PET-OMat-S (machine-learned potential) gives a Sn dopant on a Ga site (SnGa) in ordered ScIn0.5Ga0.5O3 (space group R3, rhombohedral) (1 in 4) a substitution energy of 0.99 eV. MACE-MPA-0 (machine-learned potential) gives HfMoCN (space group P3m1, trigonal) a formation energy of -0.58 eV atom⁻¹. PET-OMat-S (machine-learned potential) gives AlB2P3(11-20) (space group P3m1, trigonal) (8.5 Å film) a surface energy of 0.88 J m-2. DFT-HSE06 gives a Pb dopant on a Sb site (PbSb) in a sheet of BiSbTe3 (under +3% of biaxial strain in its plane, 25% Pb) (remark: doubtful) a net μ_spin per cell of 0.499 Bohr magnetons and a maximum local spin moment of 0.049 Bohr magnetons. DFT-PBE predicts that Ga at a substitutional site (GaAu) in fcc Au (12.5% Ga) has a cell length a of 4.148 angstrom, an average of the 12 shortest interatomic distances from the doping site of 2.933 angstrom and a relative change in volume per atom of -0.616 %. DFT-r2SCAN predicts that ordered Si0.5Sn0.5(0001) (space group P-6m2, hexagonal) (7.0 Å film, hydrogen-capped) has an ionisation energy of 4.64 eV. DFT-PBE gives a Zn dopant on a Ga site (ZnGa) (site 1 of 2) in ordered Ga0.5Al0.5As (space group C2, monoclinic) (11.1% Zn) a calculated widest DOS gap near the Fermi level EF of 0.931 eV and a calculated HOMO-LUMO energy gap ΔEHL of 0.000 eV. DFT-r2SCAN gives a neutral Ga vacancy in AlGa2As3 (space group Cm) (36-atom cell) a net μ_spin per cell of 1.074 Bohr magnetons and a maximum local spin moment of 0.205 Bohr magnetons. DFT-r2SCAN predicts that SnGe2SeTe2 (space group P3m1, trigonal) has a calculated widest DOS gap near the Fermi level EF of 0.615 eV and a calculated HOMO-LUMO energy gap ΔEHL of 0.615 eV. DFT-r2SCAN gives a C dopant on a N site (CN) (next to 3 Mg and 1 Sn) in MgSnN2 (space group R3m, rhombohedral) (1 in 14) a cell length a of 3.414 angstrom, a lattice parameter c of 16.91 angstrom, an average of the 4 shortest interatomic distances from the doping site of 2.147 angstrom and a relative change in volume per atom of 1.174 %. DFT-PBEsol predicts that neutral antisite Nb on the Y sublattice (NbY) (site 2 of 2) in ordered YTa0.5Nb0.5O4 (space group P2, monoclinic) (24-atom cell) has a net μ_spin per cell of 2 Bohr magnetons and a maximum local spin moment of 0.697 Bohr magnetons. DFT (LDA) predicts that RuIrO4 (space group Cmmm, orthorhombic) (remark: doubtful: it includes the strain energy of another functional's geometry) has a formation energy of -1.39 eV atom⁻¹. DFT (LDA) gives AlGa5As2Sb4 (space group C222, orthorhombic) an average electron effective mass of 0.02 m₀. MEAM (force field) predicts that the (110) surface of rock-salt TiN (space group Fm-3m) (7.5 Å film) has a surface energy of 2.62 J m-2. DFT-PBEsol predicts that Al substituting for Co in fluorite-type CoSi2 (space group Fm-3m) (1 in 8) has a substitution energy of 2.75 eV. r²SCAN+rVV10 predicts that a two-dimensional (2D) nanosheet of Hf2ZrS2Se4 (space group Cm, monoclinic) (1 layer) has a calculated smallest valence-to-conduction band gap at the same k-point of 1.003 eV. DFT-PBEsol predicts that a Hg dopant on a Ga site (HgGa) in a sheet of GaSe (under -1% of biaxial strain in its plane, 5.56% Hg) has a net μ_spin per cell of 0.941 Bohr magnetons and a maximum local spin moment of 0.063 Bohr magnetons. DFT (LDA) gives a two-dimensional (2D) nanosheet of beta-GaS (space group P63/mmc, hexagonal) (3 layers) an ionisation energy of 6.02 eV. In the lab, GaS (P63/mmc) shows an ionisation energy of 6.5 eV. DFT-PBEsol gives the (100) surface of O'3-NaNiO2 (space group C2/m) (10.1 Å film) (remark: doubtful: two programs disagree under PBEsol) a spin polarisation near the Fermi level of -47.02 %. DFT-PBEsol predicts that La2Zr2O7 pyrochlore has a cell volume per atom of 14.1 A^3/atom. When it is measured, the volume is 14.26 Å³/atom (diffraction). rSCAN predicts that the (100) surface of NbWSi4 (space group C2/m) (8.0 Å film) has a density of states within about 0.2 eV of the Fermi energy of 0.535 states/eV per atom. DFT-r2SCAN gives YNi2B2C(1 0 0) (space group I4/mmm, tetragonal) (7.1 Å film) a density of states within about 0.2 eV of the Fermi energy of 0.453 states/eV per atom. DFT-PBE predicts that Fe3Co2Ni (space group Cmmm) has a formation energy of -0.01 eV atom⁻¹. DFT (LDA) predicts that a P dopant on a S site (PS) (site 3 of 4) in ordered W0.25Mo0.75STe (space group P3m1, trigonal) (1 in 16) (remark: doubtful) has a net μ_spin per cell of 0.130 Bohr magnetons and a maximum local spin moment of 0.027 Bohr magnetons.